crystal; space group; measured; method; result
Na₂SrGeS₄; R3c, No. 161; a = 23.543, c = 6.946 Å (296 K, diffraction); MS2; "lattice constant a 23.603 angstrom; c 6.930 angstrom"
NaIn(TeO₃)₂; Pbca, No. 61; a = 8.265, b = 13.568, c = 10.673 Å (298 K, diffraction, on the paper's own axes); RPBE; "lattice constant a 8.666 angstrom; cell parameter along the b axis 14.083 angstrom; c 10.940 angstrom"